First-principles data

Task: estimate the r2SCAN, of the electrons alone, at long wavelengths result for CdCaF4 (space group #123).
Answer: refractive index 1.549 and birefringence 0.004

Task: estimate the r²SCAN result for Ir2CoGdB2 (space group #191).
Answer: formation energy -0.65 eV/atom

Task: estimate the r2SCANh result for VTiF6 (space group #225).
Answer: largest atomic moment 2.12 μB, magnetisation 0.00 T and lead of parallel spins over the best other order -7 meV per magnetic atom

Task: estimate the vdW-DF-cx result for AuCaI (space group #129).
Answer: formation energy -1.05 eV/atom

Q: What does r²SCAN give for Al3Pt2La (space group #63)?
A: The volume is 19.1 Å³/atom.

In the lab, BeO (wurtzite, P63mc) shows a band gap of 10.6 eV.
Q: What does an optimally tuned hybrid give for BeO (beryllium monoxide) (space group #186)?
A: The computed band gap is 11.45 eV.

Measurements on MnSn2 (I4/mcm) find an ordered moment of 2.33 μB (for Mn).
Q: What does r²SCAN give for MnSn2 (manganese distannide) (space group #140)?
A: The largest atomic moment is 3.58 μB, the magnetisation is 0.00 T, the size of the spin polarisation at Fermi level is 0.0 % and the lead of parallel spins over the best other order is -77.6 meV per magnetic atom.

Q: What does HSE give for rock-salt manganous sulfide?
A: The narrowing of the HSE06 gap on aligning the spins is 2.11 eV and the HSE06 gap with parallel spins is 0.76 eV.